When SrAuSb in No. 187 is calculated with hybrid DFT (HSE06) (remark: without LO-TO splitting), the highest zone-center phonon is 150 cm⁻¹. When MgCd5S2Te4 in No. 156 is calculated with GW (G0W0 from r2SCAN), the calculated smallest direct gap is 1.188 eV. We ran DFT-PBEsol on antiferrodistortive STO (-1% [100] uniaxial strain) and found that its volume is 11.7 Å³ per atom. When unstrained SrTiO3 (I4/mcm) is measured, the volume is 11.84 Å³/atom (diffraction). When CaGa3Al4 in No. 123 is calculated with hybrid DFT (HSE06), the density of states within about 0.2 eV of the Fermi level is 0.249 states/eV per atom. We ran r2SCAN+SOC on Cs4TlI4Cl in No. 79 and found that its volume is 53.5 Å³ per atom. We ran DFT-PBEsol on Ca5Mg3Si4 in P-43m (remark: doubtful) and found that its static dielectric constant is 18.7. We ran rVV10 on ScZr2Al in No. 123 and found that its calculated band gap is 0.00 eV. We ran DFT-PBEsol on rubidium hexafluorotungstate(V) in No. 148 and found that its elastic constant C44 is 4.75 GPa, its Poisson's ratio (Hill average) is 0.229, its longitudinal speed of sound in a polycrystal is 2.023 km/s, its transverse speed of sound in a polycrystal is 1.200 km/s and its elastic Debye temperature is 154.8 K.